Simulation summary

Formula; Symmetry; Case; Functional; Remark; Result; lab value
CsCl-type InLa; Pm3̄m; -; AM05; -; "mean density of states in a window of roughly ±0.2 eV centred on EF 0.556 states/eV per atom; mean Fermi velocity ⟨vF⟩ 3.476 10⁵ m/s"; -
Co3RhSi8; P422; -; DFT-r2SCAN; -; "mean density of states in a window of roughly ±0.4 eV centred on EF 0.322 states/eV per atom; highest zone-center phonon frequency of the computed cell 424.5 cm^-1; alloy formation enthalpy from the I4/mcm parent compounds CoSi₂ and RhSi₂ 17.76 meV/atom"; -
monoclinic AgCu₂FrSe₂; C2/m; +2% biaxial strain in the (010) plane, other dimensions held; DFT-r2SCAN; -; total (electronic + ionic) dielectric constant 6.7; -
tetragonal CdHgMg₂Te₄; I4̄; -; DFT-HSE06; -; formation enthalpy -0.74 eV/atom; -
rhombohedral PdPtSr₂; R3m; -; HSE12; -; calculated VBM–CBM gap 0.00 eV; -
CoAuIn3; P3m1; -; MACE-MPA-0 (machine-learned potential); -; formation enthalpy -0.05 eV/atom; -
triclinic Mo₅Ta; P1̄; -; DFT-r2SCAN; -; "mean density of states in a window of roughly ±0.4 eV centred on EF 0.490 states/eV per atom; highest zone-center phonon frequency of the computed cell 261.4 cm^-1"; -
cubic CdNi₄Sc; F4̄3m; on the lattice of ScMnNi4; MACE-MPA-0 (machine-learned potential); without LO-TO splitting; top zone-centre optical mode 310 cm^-1; -
half-Heusler TiIrAs; F-43m; at 2 GPa; DD-r²SCANH; -; calculated Eg (direct) 1.619 eV; -
rhombohedral NiO; R3̄m; -3% uniaxial strain along [1-100]; mBEEF; -; net magnetic moment μ 0.00 μB per atom; -
TaIrRhNi; Pmmm; -; DFT-PBEsol; -; electron-phonon resistivity at 300 K 19.5 μΩ cm; -
CrB-type SiSr; -; -; DFT-r2SCAN; -; mean density of states in a window of roughly ±0.2 eV centred on EF 0.304 states/eV per atom; -
orthorhombic O₂Te; Fdd2; -; DFT-HSE06; -; calculated Eg (direct) 5.208 eV; O2Te (alpha-O2Te (paratellurite), P41212): smallest direct gap 3.79 eV (powder, diffuse reflectance spectroscopy)
orthorhombic AuBiRb₂; Cmcm; -; DFT (LDA); -; "direction-averaged hole mass mh (harmonic mean) 1.706 m0; G_VRH 6.62 GPa; Hill Young's modulus EH 18.00 GPa; Hill-averaged Poisson ratio 0.359; longitudinal acoustic velocity (polycrystalline average) 2.098 km/s"; -
trigonal S₃TeZr₂; P3m1; -; r²SCAN+rVV10; -; formation enthalpy -1.66 eV/atom; -
monoclinic Ca₃N₄SeSr₅; Cm; -; DFT-HSE06; -; formation enthalpy -0.78 eV/atom; -